formula	symmetry	system	experiment	theory	remark	result
YTa2N2	P-3m1	-	-	r2SCAN	-	theoretical density 11.75 g/cm^3; cohesive energy 7.15 eV atom⁻¹; D(EF) 0.563 per eV per atom
Cu5ScS4	P2/m	-	-	HSE06	-	calculated bandgap 1.8 eV
ZrCrB4	Cmmm	-	-	r2SCAN	-	theoretical density 5.70 g/cm^3; cohesive energy 6.38 eV atom⁻¹; D(EF) 0.218 per eV per atom
Li2DyVO4	Cmmm	-	-	r2SCAN	4f levels left out	calculated bandgap 0.2 eV
Ba3Ta6Si4O26	P-62m	-	-	G₀W₀@r²SCAN	-	calculated direct–fundamental quasiparticle gap difference (G₀W₀, electron–hole interaction neglected) 0.00 eV
Ba2NF	Cccm	-	-	r2SCAN	-	formation enthalpy -1.9 eV atom⁻¹
TlAgSe	P4/nmm	-	TlAgSe (Pnma): volume 25.11 Å³/atom (diffraction)	r²SCANh	-	cell volume per atom 26 Å³/atom
Sc6Be7Si5	P-62m	-	-	PBE	-	theoretical density 3.00 g/cm^3; ΔE vs. competing phases 40 meV/atom; cohesive energy 4.60 eV atom⁻¹; D(EF) 0.47 per eV per atom
PdAlO2	R-3m	-	-	r2SCAN	-	formation enthalpy -2.2 eV atom⁻¹
LiCu2TaSe4	P-42m	-	-	r2SCAN	-	cell volume per atom 25 Å³/atom
RbNa2CoO4	I-42m	-	-	PBE	-	cell volume per atom 16 Å³/atom
Li2MnAlH6	P21/c	-	-	r2SCAN	-	formation enthalpy -0.1 eV atom⁻¹
Gd2Os2O11	I4/mmm	-	-	r2SCAN	-	theoretical density 6.52 g/cm^3; ΔE vs. competing phases 200 meV/atom; cohesive energy 5.43 eV atom⁻¹
KZnVO4	Cc	-	-	r2SCAN	-	shear modulus G 20.1 GPa; Young's modulus E 51 GPa
NaCr5Se8	C2/m	transition: Curie	-	PBE force theorem, mean field	-	mean-field Curie temperature from the magnetic force theorem 329 K
lanthanum sulfochloride (LaSCl)	P21/c	-	-	HSE06	-	calculated bandgap 4.0 eV
Li3Sb	Fm-3m	-	volume 17.75 Å³/atom (diffraction)	HSE06	-	cell volume per atom 17 Å³/atom
Ca2Ni3Os3B4	Imm2	-	-	PBE	-	cell volume per atom 12 Å³/atom
RbAuSe2	P4/mbm	-	-	r2SCAN	-	ion-clamped dielectric constant (r²SCAN) 6.68
Ba3Ni2TaO9	Cm	-	-	r²SCAN+U	the magnetic order is undecided	maximum local magnetic moment 1.00 Bohr magnetons; saturation magnetization 0.06 T; energy of the lowest non-ferromagnetic order relative to the ferromagnetic state 0.0 meV per magnetic atom
K2NiF5	P4/mmm	-	-	r²SCAN+U	-	ΔE vs. competing phases 1 meV/atom
Rb2CrF4	I4/mmm	-	-	r²SCAN+U	-	calculated bandgap 1.1 eV
Ca4Cd2AsP3	Cm	gap: HSE06, wavelength: 589, thickness: 500	-	r²SCAN with independent particles and HSE06's gap, where absorption reaches 1 per μm	-	photon energy at α = 1 × 10⁴ cm⁻¹ 2.13 eV
Cu2ZnB2S5	C2	-	-	HSE06	-	calculated direct band gap 2.43 eV; theoretical density 3.61 g/cm^3; ΔE vs. competing phases 92 meV/atom